Simulation summary

formula	space group	case	functional	remark	result	expt.
PbSb2O6-type SrSb2O6	P-31m	neutral Sb vacancy, 27-atom cell	DFT-PBEsol	-	computed largest energy gap near the Fermi level 2.336 eV; computed electronic gap between occupied and empty levels 0.265 eV	undoped SrSb2O6 (P-31m): band gap 5.0 eV (powder, optical)
RhCo2	P-3m1	(10-10) surface, 11.3 Å film	RPBE	-	net magnetization 1.40 μB per atom	-
Sn2PtS3Se3	Cm, #8	2D form, layer number N = 1	r2SCAN+rVV10	doubtful	conduction band minimum below the vacuum level 4.68 eV	-
ThTe2I2	C2/m, #12	-	rVV10	-	volume per atom 40.3 Å³/atom	volume 39.44 Å³/atom (diffraction)
TiTaC	Imma, #74	-	DFT-PBEsol	doubtful: the average over energy may be far from the value at the Fermi level itself, and can even change the other way	density of states within about 0.4 eV of the Fermi energy 0.634 states/eV per atom	-
B2NP	Cm, #8	neutral native N interstitial, 36-site supercell, all Δμ = 0 relative to the elemental phases	DFT-r2SCAN	doubtful: it includes the strain energy of another functional's geometry	E_f 2.86 eV	-
gamma-TiAl	P4/mmm	-	EAM (force field)	-	volume per atom 16.7 Å³/atom	-
Ga3Te4	I41/amd	Sn substituting for Ga (6-fold site), 1 in 12	DFT (LDA)	-	density of states within about 0.4 eV of the Fermi energy 0.323 states/eV per atom	-
GaAl2P2As	Imm2, #44	-	DFT-PBEsol	doubtful: it includes the strain energy of another functional's geometry	formation energy per atom -0.47 eV atom⁻¹	-
ordered PtS0.5Se1.5	Pm, #6	Cr replacing Pt (next to 2 S and 4 Se), 1/8 substitution	rev-vdW-DF2	-	lattice parameter a 5.015 angstrom; b-axis length 3.713 angstrom; c lattice constant 6.426 angstrom; average of the 6 shortest interatomic distances from the doping site 2.475 angstrom; ΔV/V (per-atom volumes) -0.208 %	-
Y2O3	Pbcn	(010) surface, 11.6 Å film	DFT (LDA)	-	conduction band minimum below the vacuum level 2.65 eV	Y2O3 (Ia-3): electron affinity 1.84 eV
Ru3IrO8	Pmmm, #47	-	MACE-MPA-0 (machine-learned potential)	-	bulk elastic modulus 242 GPa	-
hcp copper(0001) surface	-	6.2 Å slab	DFT-r2SCAN	-	work function 4.79 eV	Cu (fcc, Fm-3m): work function 4.65 eV (polycrystal, photoelectric)
TaSiC2	P63mc	-	DFT-PBE	-	lattice parameter a 3.225 angstrom; c lattice constant 11.07 angstrom	-
YCl3	C2/m	sheet, 2 layers	PBE+D3(BJ)	-	conduction band minimum below the vacuum level 3.45 eV	-
orthorhombic thallous fluoride	Pbcm, #57	2D form, 2-layer-thick film	HSE06@PBE	-	ionization potential (IP) 6.48 eV	-
Sb2Se2S	Pnma, #62	-	PBE+D3(BJ)	-	mean S NN distance 2.590 angstrom	-
chalcopyrite AIS(110) surface	-	8.2 Å slab	revTPSS	-	ionization potential (IP) 5.82 eV	-
anatase hafnium dioxide	I41/amd, #141	Nb replacing Hf, -0.5% biaxial strain in the (001) plane, 1/10 doping	TPSS	-	total magnetic moment per cell 0.998 μ_B; largest on-site spin moment 0.672 μ_B	-
PbGe(110) surface	F-43m, #216	9.1 Å slab	WC	doubtful	density of states within about 0.2 eV of the Fermi energy 0.203 states/eV per atom	-
ordered CdAs0.5P1.5	C2, #5	Ga replacing Cd, 1/8 substitution	DFT (LDA)	doubtful: it includes the strain energy of another functional's geometry	substitutional energy 0.30 eV	-
CdCl2-type cobalt dichloride	R-3m, #166	2D form, 5-layer-thick film	HSE03	-	computed band gap 3.87 eV	CoCl2 (R-3m): band gap 3.9 eV (film, 1 layer, scanning tunnelling spectroscopy at low temperature)
LiAg3	P63/mmc, #194	neutral native Li interstitial, +3% biaxial strain in the (0001) plane, 24-atom supercell	DFT-PBEsol	doubtful	density of states within about 0.4 eV of the Fermi energy 0.244 states/eV per atom	-
HfNb2VC4	R3m, #160	-	DFT-PBE	-	volume per atom 11.0 Å³/atom	-